Q: What does r²SCAN0 give for IrCaO3 (#63)?
A: The average volume per atom is 11.1 A^3/atom.
In the lab, it shows a volume of 11.31 Å³/atom (293 K, diffraction).

Q: What does HSEsol give for Ga5Dy3O12 garnet?
A: The average volume per atom is 11.3 A^3/atom.
When it is measured, the volume is 11.65 Å³/atom (300 K, diffraction).

Q: What does r²SCANh give for Cu2CsI3 (#63)?
A: The average volume per atom is 35.9 A^3/atom.
When it is measured, the volume is 34.94 Å³/atom (diffraction).

Task: estimate the AM05 result for RhTi (#123).
Answer: average volume per atom 14.4 A^3/atom
As measured, it has a volume of 14.95 Å³/atom (diffraction).